DFT results

At the Stillinger-Weber (force field) level, CdTe (-3% equibiaxial strain in (001)) (remark: without LO-TO splitting) shows a top zone-centre optical mode of 210 cm⁻¹. Measurements on unstrained CdTe (F-43m) find a highest zone-centre phonon of 141 cm⁻¹ (Raman scattering). According to PBEsol, ordered In0.5Al0.5P [No. 115] has a lowest zone-centre optic mode frequency (negative when imaginary) of 58.85 cm⁻¹, an ε_∞ (isotropic average) of 9.605 and a zero-frequency electronic refractive index (directional average) of 3.099. When In0.5Al0.5P (alloy, F-43m) is measured, the refractive index is 2.9251 (film, at 1735.21 nm, spectroscopic ellipsometry at 1.735 µm). At the PBE level, Cd2CaP2 [No. 164] (lattice fixed to that of CaCd2As2) (remark: without LO-TO splitting) shows a top zone-centre optical mode of 218 cm⁻¹. According to PBEsol, Ir6MoTi5 [No. 6] (+0.75% equibiaxial strain in (010)) has an electronic density of states near the Fermi level (within about 0.4 eV) of 0.728 states/eV per atom, a ΔE vs. the undeformed cell of 1.960 meV atom⁻¹ and an average of the two in-plane principal stresses (tension taken as positive) of 2.769 GPa. According to PBE, wurtzite InAs [No. 186] has a ρ_calc of 5.314 g cm⁻³, an average nearest-neighbor distance ⟨d_NN⟩ of 2.678 angstrom, a cell parameter a of 4.368 angstrom, a unit-cell edge length c of 7.175 angstrom and a minimum nearest-neighbour distance for In of 2.678 angstrom. In the lab, it shows a = 4.274 Å (wurtzite). In the lab, InAs (zincblende, F-43m) shows a density of 5.67 g/cm³ (300 K). At the HSE06 level, Cd2OS [P3m1] (+3.6% biaxial strain in the (0001) plane) shows a theoretical min. direct gap of 0.869 eV. According to PET-OMat-S (machine-learned potential), Sc2In2YN5 [R3m] has a Voigt–Reuss–Hill shear modulus of 104.5 GPa, a Young's modulus (Voigt–Reuss–Hill average) of 260.1 GPa, a c11 of 328.0 GPa, a c12 of 99.97 GPa, a c13 of 84.17 GPa and a c33 of 330.3 GPa. At the r²SCAN level, CdPr3C [No. 221] shows a net spin moment of 1.55 μB/atom. According to PBE, ordered W0.5Mo0.5O3 [No. 12] has a highest Gamma-point phonon wavenumber of the calculated cell of 1001 cm⁻¹ and a total energy difference per atom relative to orthorhombic Cmm2 (form 1) of 59.40 meV atom⁻¹. At the r²SCAN level, Sn4ZnMgO10 [No. 38] shows a volume per atom of 13.1 A^3/atom. At the r²SCAN+rVV10 level, NbGaSe4 [No. 10] (+1.6% equibiaxial strain in (100)) shows an electronic density of states near the Fermi level (within about 0.2 eV) of 0.286 states/eV per atom. According to PBE, CeCsO2 [No. 123] (+2% uniaxial strain parallel to [001]) has an average band velocity magnitude at E_F of 0.963 10⁵ m/s, a max. atomic spin moment m_s of 0.447 Bohr magnetons, a ΔE vs. the undeformed cell of 0.567 meV atom⁻¹ and a uniaxial tensile stress (negative in compression) of 0.539 GPa. According to MACE-MPA-0 (machine-learned potential), GaLiO2 [No. 92] has a bulk modulus of 85 GPa. At the PET-MAD-S 1.6 (machine-learned potential) level, MoThB4 [No. 65] shows an E_f of -0.66 eV atom⁻¹. According to PBE, Ti2CaSrO6 [No. 65] (+1% equibiaxial strain in (001)) has a ΔE vs. the undeformed cell of 1.936 meV atom⁻¹ and an average of the two in-plane principal stresses (tension taken as positive) of 2.852 GPa. At the PET-OMAD-S (machine-learned potential) level, Zn2MgO3 [No. 186] (+0.8% uniaxial strain parallel to [1-100]) shows a ΔE vs. the undeformed cell of 0.266 meV atom⁻¹ and a uniaxial tensile stress (negative in compression) of 0.924 GPa.